## double perovskite TiLa₂MgO₆, bromine on the oxygen site (site 3 of 3), substituted fraction x = 1/24
DFT-HSE06 results
calculated widest gap near the Fermi level: 3.242 eV
calculated gap between filled and empty levels: 1.755 eV
net spin moment of the cell: 1 μB
largest spin moment on one atom: 0.692 μB

## GaIn₃As₄ (#25)
DFT-HSE06 results
calculated widest gap near the Fermi level: 0.480 eV
calculated gap between filled and empty levels: 0.480 eV
measured: GaIn3As4 (alloy, F-43m): band gap = 0.57 eV (13 K, photoluminescence)

## RuSeTe (#198)
DFT-HSE06 results
calculated widest gap near the Fermi level: 1.231 eV
calculated gap between filled and empty levels: 1.231 eV

## BiPO₄ (#63), selenium on the oxygen site (site 2 of 2), Se doping level: 6.25%
r²SCAN+rVV10 results
calculated widest gap near the Fermi level: 3.774 eV
calculated gap between filled and empty levels: 3.774 eV
measured: undoped BiPO4 (phase not stated): band gap = 4.2 eV (approximate value)

## PdKRbC₂ (#156), silicon on the carbon site (site 2 of 2), substituted fraction x = 1/12
HLE17 results
calculated widest gap near the Fermi level: 1.789 eV
calculated gap between filled and empty levels: 1.789 eV

## Al₃In₂BAs₆ (#8), gallium on the indium site (site 2 of 2), substituted fraction x = 1/6
PBEsol+D3(BJ) results
calculated widest gap near the Fermi level: 0.584 eV
calculated gap between filled and empty levels: 0.584 eV

## MgZn5SSe5 (Cm), Sb substituting for Zn (site 1 of 5), 1 in 15
DFT-HSE06 results
calculated widest gap near the Fermi level: 1.054 eV
calculated gap between filled and empty levels: 1.054 eV
net spin moment of the cell: 1 μB
largest spin moment on one atom: 0.371 μB

## SnCd₂Se₄ (#82), germanium on the tin site, substituted fraction x = 1/5
DD-r²SCANH results
calculated widest gap near the Fermi level: 2.138 eV
calculated gap between filled and empty levels: 2.138 eV